crystal; symmetry; observed; theory; result
YAgS2; Pnma; -; r2SCAN; "bulk over shear modulus 2.27; longitudinal sound speed 4.85 km/s; transverse sound speed 2.56 km/s; mean sound speed 2.86 km/s; Debye temperature 310 K; minimum lattice thermal conductivity 0.74 W/(m K)"
Rb2ScU2S6; C2/m; -; HSE06; computed least direct gap 0.71 eV
Na2YSbSe4; P2/m; -; r²SCAN+rVV10; formation energy -1.36 eV/atom
Y6RhTe5; C2/m; -; r²SCAN+rVV10; volume 28.9 Å³/atom
MgIr3B; P-62m; -; r2SCAN; "states at Fermi level with spin-orbit coupling 0.55 per eV per atom; cohesive energy with spin-orbit coupling 5.80 eV/atom"
Ag2TiV2S6; C2/m; -; r²SCAN shifted to the HSE06 gap; "refractive index at 589 nm (nearly perpendicular to the bc plane) 2.59; refractive index at 589 nm (along b) 2.91; refractive index at 589 nm (at 4° from c) 3.08"
ordered PbZr0.2Ti0.8O3; Cmm2; PbZr0.2Ti0.8O3 (alloy, P4mm): refractive index = 2.607 (film, at 633 nm, prism coupling); r²SCAN shifted to the HSE06 gap; "refractive index at long wavelengths 2.34; electronic permittivity 5.50; refractive index at 589 nm 2.43; birefringence at long wavelengths 0.009; birefringence at 589 nm 0.003; Abbe number 23"
Y3PdIn3Si2; P-62m; -; r2SCAN; volume 21.7 Å³/atom